Calculations on a neutral Se vacancy (V_Se) (next to 1 Mg and 3 Zn) in MgZnSSe (#156) (periodic cell with 48 atoms) with HSEsol yield a theoretical largest E_g near the Fermi energy of 1.873 eV and a theoretical gap between the highest occupied and lowest unoccupied levels of 1.873 eV.
With PBE0+D3(BJ), we obtain for LaAlO3 (Imma) a theoretical largest E_g near the Fermi energy of 6.000 eV and a theoretical gap between the highest occupied and lowest unoccupied levels of 6.000 eV. Measurements on LaAlO3 (rhombohedral perovskite, R-3c) find a band gap of 5.5 eV (single crystal, 300 K, VUV optical absorption).
With GGA-PBE, we obtain for WMoS2Se2 (#187) a theoretical largest E_g near the Fermi energy of 0.834 eV and a theoretical gap between the highest occupied and lowest unoccupied levels of 0.834 eV. As measured, WMoS2Se2 (alloy, P63/mmc) has an optical gap of 1.74 eV (nanostructure, UV-Vis absorbance).
With HSE06@PBE, we obtain for a neutral Se vacancy (V_Se) (next to 3 Cd and 1 Hg) in Cd4Hg2S3Se3 (#1) (periodic cell with 24 atoms) a theoretical largest E_g near the Fermi energy of 1.741 eV and a theoretical gap between the highest occupied and lowest unoccupied levels of 1.741 eV.
With GGA-PBE, we obtain for a neutral O vacancy (next to 2 Ge and 1 Si) in SnGe2SiO8 (C2/m) (36-atom cell) a theoretical largest E_g near the Fermi energy of 1.898 eV and a theoretical gap between the highest occupied and lowest unoccupied levels of 1.898 eV.
With GGA-PBE, we obtain for Ti at the Sc position (Ti_Sc) in RbCdScN2 (#115) (with 25% titanium) a theoretical largest E_g near the Fermi energy of 0.358 eV and a theoretical gap between the highest occupied and lowest unoccupied levels of 0.000 eV.
Calculations on a neutral C vacancy (V_C) (next to 3 Si and 1 Sn) in ordered Sn0.125Si0.875C (#216) (periodic cell with 32 atoms) with r²SCAN yield a theoretical largest E_g near the Fermi energy of 0.827 eV and a theoretical gap between the highest occupied and lowest unoccupied levels of 0.000 eV.
Calculations on ordered Hf0.5Zr0.5Se2 (#164) (biaxially strained by +1.5% in the (0001) plane) with HSE yield a theoretical largest E_g near the Fermi energy of 0.933 eV and a theoretical gap between the highest occupied and lowest unoccupied levels of 0.933 eV.
With DFT-LDA, we obtain for SnGeSeTe (R3m) a theoretical largest E_g near the Fermi energy of 0.330 eV and a theoretical gap between the highest occupied and lowest unoccupied levels of 0.330 eV.
Calculations on neutral antisite W on the Mo sublattice (W_Mo) in WMoS3Se (#156) (periodic cell with 24 atoms) with DFT-LDA yield a theoretical largest E_g near the Fermi energy of 0.689 eV and a theoretical gap between the highest occupied and lowest unoccupied levels of 0.689 eV.
Calculations on rhombohedral BiFeO3 with r²SCANh yield a theoretical largest E_g near the Fermi energy of 3.012 eV, a theoretical gap between the highest occupied and lowest unoccupied levels of 3.012 eV and a maximum spin magnetic moment on a single atom of 4.085 μ_B. Experimentally, it has an ordered moment of 3.9 μB (for Fe, give or take 0.2, including the spin that spreads onto neighbouring oxygen, at 5 K, by inelastic neutron scattering, on a single crystal).
Calculations on a neutral Ti vacancy (V_Ti) in ordered Hf0.5Ti0.5O2 (#7) (periodic cell with 24 atoms) with HSEsol yield a theoretical largest E_g near the Fermi energy of 2.103 eV, a theoretical gap between the highest occupied and lowest unoccupied levels of 0.884 eV, a total magnetization of the cell of 4 μ_B and a maximum spin magnetic moment on a single atom of 0.762 μ_B. Experimentally, Hf0.5Ti0.5O2 (orthorhombic, Pbcn) has an optical gap of 3.42 eV (film, annealed, indirect allowed transition, XPS Hf:Ti 0.38:0.62, optical absorption).